gamma-TiCu [P4/nmm] by LDA -> volume 13 Å³ per atom [measured: volume 14.22 Å³/atom (diffraction)]
TaCo4Al3 [P4/mmm] by HSE06 -> near-Fermi-level density of states (DOS, window half-width ≈ 0.2 eV) 0.235 states/eV per atom
W4Ir2PtAg [Pmm2], -1% biaxial strain in the (001) plane by r2SCAN -> maximum first-shell Ir–neighbour separation r_max 2.876 Å, perpendicular strain ε⊥ along the (001) normal 0.757 %
Rb3KCd2Pb2 [Pm] by PET-OMAD-S (machine-learned potential) (remark: without LO-TO splitting) -> highest optical phonon frequency at Γ 157 cm⁻¹
CdBeTiSe4 [I-4] by PBEsol -> ΔHf -0.7 eV per atom
MgZn6S6Se [R3m], -2% biaxial strain in the (0001) plane by PET-OMat-S+D3(BJ) (machine-learned potential) -> total energy per atom referenced to zero strain 7.242 meV/atom, mean in-plane stress σ∥ (positive = tensile) -2.936 GPa
SiTe [Cmc2_1], +1.5% uniaxial strain along [001] by r²SCAN+rVV10 -> direction-averaged hole mass mh (harmonic mean) 0.390 m_e, total energy per atom referenced to zero strain 1.933 meV/atom, applied uniaxial stress (σ > 0 for tension) 1.430 GPa
Fe6Co2Pt3Ni [Amm2], +2.25% biaxial strain in the (100) plane, other dimensions held by PBEsol -> average nearest-neighbor distance 2.530 Å, shortest Fe nearest-neighbour distance 2.448 Å, maximum first-shell Fe–neighbour separation r_max 2.919 Å